trigonal As1 In3 P2 (P3m1) by PBE → V/N 27.7 Å³/atom
Ge2SSe (Pmm2) by LDA → V/N 20.2 Å³/atom
PtSi (F-43m) by PBEsol → V/N 19.4 Å³/atom; vs experimental value: PtSi (Pnma): volume 14.95 Å³/atom (diffraction)
HfZr3Mo2N6 (P-3m1) by PET-MAD-S 1.6 (machine-learned potential) → V/N 11.6 Å³/atom
Ga8SnGeO16 (P-1) by PBEsol → V/N 11.3 Å³/atom
SrFe2ZrO6 (P4/mmm) by rigid-ion Morse (force field) → V/N 11.2 Å³/atom
tetragonal ordered W0.5Mo0.5O3 (P4mm), (001) biaxial strain, ε = +1% by PBE → V/N 14.6 Å³/atom
monoclinic C3 Ge1 Si4 (Cm) by PBE → V/N 12.9 Å³/atom
gray selenium by LDA (remark: doubtful: it relaxed to a cell whose proportions differ from the given one's by over 8%) → V/N 22.8 Å³/atom; vs experimental value: volume 27.26 Å³/atom (diffraction)
cubic potassium tin iodide by PBE → V/N 49.2 Å³/atom
β-quartz beryllium fluoride by PBEsol → V/N 12.3 Å³/atom; vs experimental value: volume 12.43 Å³/atom (diffraction)
cubic Rb4 Se4 Ti1 (P-43m) by MACE-MPA-0 (machine-learned potential) → V/N 36.8 Å³/atom
wurtzite CuI (P63mc) by GFN1-xTB (tight binding) → V/N 29.7 Å³/atom; vs experimental value: volume 28.51 Å³/atom (diffraction)
monoclinic ordered Ge0.5Si2.5N4 (Pm) by PET-MAD-S 1.6 (machine-learned potential) → V/N 10.7 Å³/atom
trigonal zirconium ditelluride (ZrTe2) (P-3m1), P = 4 GPa by LDA → V/N 25.6 Å³/atom
wurtzite aluminum antimonide, (11-20) biaxial strain, ε = +0.5% by PBEsol → V/N 29.5 Å³/atom; vs experimental value: unstrained AlSb (F-43m): volume 28.86 Å³/atom (diffraction)
monoclinic ordered SnGeSe1.5Te1.5 (Cm) by PBE → V/N 28.7 Å³/atom
cubic Ir3 Pt1 (Pm-3m) by MACE-MPA-0 (machine-learned potential) → V/N 14.6 Å³/atom
PbCd5Se6 (P3m1) by PET-OMAD-S (machine-learned potential) → V/N 29.7 Å³/atom
trigonal Ge2 Si3 Sn1 (P3m1), (10-10) biaxial strain, ε = +1.2% by SevenNet-0 (machine-learned potential) → V/N 23.8 Å³/atom
rhombohedral C3 Si1 (R3m), (0001) biaxial strain, ε = -0.75% by SevenNet-0 (machine-learned potential) → V/N 8.0 Å³/atom
α-quartz SiO2 (P3221), +3% uniaxial strain along [1-100] by AM05 → V/N 13.7 Å³/atom; vs experimental value: unstrained SiO2 (P3221): volume 12.56 Å³/atom (diffraction)
tetragonal BFN (Ba2FeNbO6) (P4/mmm), uniaxial strain ∥ [001]: +1.2% by PBEsol (remark: not the ground state) → V/N 13.1 Å³/atom
tetragonal Fe1 Li1 P1 (P4/nmm), uniaxial strain ∥ [110]: +4.5% by PBEsol → V/N 13.5 Å³/atom
rhombohedral titanium monocarbide (TiC) (R3m) by PBEsol → V/N 13.2 Å³/atom; vs experimental value: TiC (Fm-3m): volume 10.13 Å³/atom (diffraction)
GeSiO4 (P-421m), +1% uniaxial strain along [001] by PET-MAD-S 1.6 (machine-learned potential) → V/N 8.6 Å³/atom
L10 NiZn by PBEsol → V/N 11.5 Å³/atom; vs experimental value: volume 12.19 Å³/atom (diffraction)
CrTiNbN3 (P-3m1), P-3m1 order with 0% unlike pairs by PET-OMat-S (machine-learned potential) → V/N 9.8 Å³/atom
orthorhombic ordered Sn0.25Ge0.25Si0.5O2 (Imm2) by PBEsol → V/N 9.3 Å³/atom
cubic Ag1 Te3 (Im-3m), uniaxial strain ∥ [111]: -1.5% by PBE → V/N 28.9 Å³/atom; vs experimental value: unstrained Ag1 Te3 (R3m): volume 28.44 Å³/atom (diffraction)
orthorhombic ordered Sn0.2Si0.3Ge0.5 (Imm2) by SevenNet-0 (machine-learned potential) → V/N 24.6 Å³/atom
columbite titania, uniaxial strain ∥ [001]: +1% by r2SCAN → V/N 10.3 Å³/atom; vs experimental value: unstrained TiO2 (P42/mnm): volume 10.40 Å³/atom (diffraction)